DFT results

compound; space group; case; theory; remark; result; lab value
C5Si4Zr; P3m1; using the TiSi4C5 cell parameters; DFT-r2SCAN; -; calculated energy band gap 1.31 eV; -
Mg2SeTe; P4/mmm; -; DFT-r2SCAN; -; lowest zone-center optical phonon frequency (negative if imaginary) 32.15 1/cm; -
CdHg4Se4Te; I-4m2; -; MACE-MPA-0 (machine-learned potential); -; lowest zone-center optical phonon frequency (negative if imaginary) 20.57 1/cm; -
γ-TeO2; P212121; -3.6% uniaxial strain along [100], other dimensions held; DFT-HSE06; -; calculated minimum direct band gap 4.450 eV; unstrained TeO2 (alpha-TeO2 (paratellurite), P41212): smallest direct gap 3.79 eV (powder, diffuse reflectance spectroscopy)
Sc2Te; I4/mmm; (001) plane strained biaxially by +3%; r²SCAN+SOC; -; volume 23.5 Å3/atom; -
CuMgP; P63mc; -; DFT-r2SCAN; -; directional harmonic mean hole mass ⟨1/mh*⟩⁻¹ 0.281 m_e; -
CsNa2O6RbTi2; Amm2; uniaxial [100] strain of +2.4%; DFT-r2SCAN; without LO-TO splitting; ω_max(Γ) 814 1/cm; -
Ta3Au2; I4/mmm; -; r²SCAN+SOC; -; volume 17.5 Å3/atom; -